Crystal	Space group	System	experiment	Theory	Calculated lowest direct band-gap energy E_dir [eV]
ordered Ga0.25Al0.75N	P3m1, No. 156	+1.5% uniaxial strain along [0001]	Ga0.25Al0.75N (alloy, wurtzite, P63mc): band gap = 5.25 eV (film, 300 K, deep-UV photoluminescence)	DSH	5.205